First-principles data

| compound | symmetry | theory | remark | energy of formation [eV/atom] | measured |
|---|---|---|---|---|---|
| AlAsSnSe | No. 156 | optB88-vdW | - | -0.42 | - |
| Zn₂SnSe₄ | No. 82 | r2SCAN+D3(BJ)-ATM | doubtful: it includes the strain energy of another functional's geometry | -0.64 | - |
| Fr2PI4Br | I4mm | r2SCAN+D3(BJ)-ATM | - | -1.17 | - |
| AlB₄N₅ | No. 44 | DFT (PBEsol) | - | -1.22 | - |
| Ge₃P₄ | No. 159 | DFT (PBEsol) | - | 0.15 | - |
| zinc-blende CdS | F-43m | r2SCAN+rVV10 | - | -0.81 | formation enthalpy = -147.6 kJ/mol (powder, 298 K, oxide melt drop solution calorimetry) |
| HRhSe2 | Pmn21 | DFT (PBEsol) | doubtful: it includes the strain energy of another functional's geometry | -0.22 | - |
| PbGeSTe | Cm | DFT (PBEsol) | - | -0.29 | - |
| CaAg₂Ge₂ | No. 139 | LAK | - | -0.19 | - |
| NaBaLaWO₆ | No. 216 | HSE06 hybrid DFT | - | -2.68 | - |
| lithium niobate-type MgTiO₃ | - | r2SCAN meta-GGA | - | -3.22 | MgTiO3 (R-3): formation enthalpy = -1570 kJ/mol (298 K, Kubaschewski's thermochemical tables) |
| SrCaO4 | C2 | rSCAN | doubtful: it includes the strain energy of another functional's geometry | -2.16 | - |
| LaPtSbO₆ | No. 149 | DFT-LDA | - | -2.07 | - |
| La3Y2Ta2O12 | Cm | r2SCAN meta-GGA | - | -3.57 | - |
| In₂Si₂O₇ | No. 14 | DFT-LDA | doubtful: it includes the strain energy of another functional's geometry | -2.62 | - |
| Si₂CN₄ | No. 41 | r2SCAN+D3(BJ) | doubtful: it includes the strain energy of another functional's geometry | -0.81 | - |
| LiTlS | No. 156 | DFT (PBEsol) | - | -0.74 | - |
| Cu₆Zn₂N | No. 225 | r2SCAN-L | - | 0.13 | - |
| LuAuOSe | No. 67 | r2SCAN meta-GGA | - | -2.04 | - |
| Ba2HgO2Br2 | C2/m | DFT (PBEsol) | - | -2.08 | - |
| NaBe₄As₃ | No. 166 | PET-OMat-S (machine-learned potential) | - | -0.21 | - |
| InGa₂AlO₆ | No. 148 | HSE06 hybrid DFT | - | -2.07 | - |
| Nb2O5 | Pmmn | r2SCAN+rVV10 | doubtful: it includes the strain energy of another functional's geometry | -2.96 | Nb2O5 (phase not stated): formation enthalpy = -1905.8 kJ/mol |
| MgHfIrGa | No. 216 | SCAN | - | -0.69 | - |